Crystal & Space group & Case & Theory & Remark & Atomic volume [Å³/atom] & observed \\
\hline
LaGa2 & P6/mmm & - & GGA-PBEsol & doubtful & 23 & volume 23.72 Å³/atom (293 K, diffraction) \\
Ca5Cr2Sb6 & Pbam & - & GGA-PBE & - & 29 & - \\
In3Ga4AlAs8 & Pm & ε_biax = -2% in the (001) plane & PET-OMat-S (machine-learned potential) & - & 25 & - \\
ordered W0.75Mo0.25C & Imm2 & uniaxial [100] strain of -1.5% & GGA-PBEsol & - & 10 & - \\
Mg2SiO4 & C2/m & at p = 7.5 GPa & MACE-MPA-0 (machine-learned potential) & - & 10 & Mg2SiO4 (Pnma) at ambient pressure: volume 10.34 Å³/atom (296 K, diffraction) \\
LaRhO3 & R-3c & - & MACE-MPA-0 (machine-learned potential) & - & 13 & LaRhO3 (Pnma): volume 12.43 Å³/atom (294 K, diffraction) \\
In6Ga2Se5S3 & P3m1 & uniaxial [1-100] strain of -1.5% & PBE+D3(BJ) & - & 27 & - \\
Ba4GaTaO8 & C2/m & uniaxial [100] strain of +1.2% & GGA-PBE & - & 16 & - \\
YIn3N4 & Pm-3m & - & DFT-LDA & - & 13 & - \\
Ru & Fm-3m & - & GGA-PBEsol & - & 13 & Ru (P63/mmc): volume 13.55 Å³/atom (diffraction) \\
TiO2-II & - & - & PET-OMAD-S (machine-learned potential) & - & 10 & TiO2 (P42/mnm): volume 10.40 Å³/atom (diffraction) \\
LaHfNO2 & Pmma & at p = 6 GPa & MACE-MPA-0+D3(BJ) (machine-learned potential) & - & 13 & - \\
rock-salt AgCl & Fm-3m & relaxed from P21/m & DFT-LDA & - & 19 & volume 21.33 Å³/atom (diffraction) \\
wurtzite GaN & P63mc & - & GFN1-xTB (tight binding) & - & 13 & volume 11.52 Å³/atom (diffraction) \\
CuCd2GaSe4 & I-42m & - & PET-OMat-S (machine-learned potential) & - & 26 & - \\
SbGaP2 & P3m1 & at p = 6 GPa & MACE-MPA-0 (machine-learned potential) & - & 23 & - \\
RuB2 & Pmmn & -2.4% uniaxial strain along [100] & GGA-PBE & - & 9 & unstrained RuB2 (Pmmn): volume 8.97 Å³/atom (diffraction) \\
MgGeAs2 & I-42d & - & PBE+D3(BJ) & - & 25 & - \\
WMoO6 & Cmcm & Cmcm order with 100% unlike pairs & PET-OMat-S (machine-learned potential) & - & 14 & - \\
Ga2AlP3 & P3m1 & - & GGA-PBEsol & - & 20 & - \\
SiC7 & P-43m & - & GGA-PBE & - & 7 & - \\
ordered Hf0.25Zr0.75Se2 & C2/m & uniaxial [100] strain of +1.2% & GGA-PBEsol & - & 25 & - \\
Ga2PSb & P-4m2 & - & GGA-PBEsol & - & 24 & - \\
Eu2Rh5B4 & Fmmm & - & PBE+U & - & 14 & volume 13.91 Å³/atom (diffraction) \\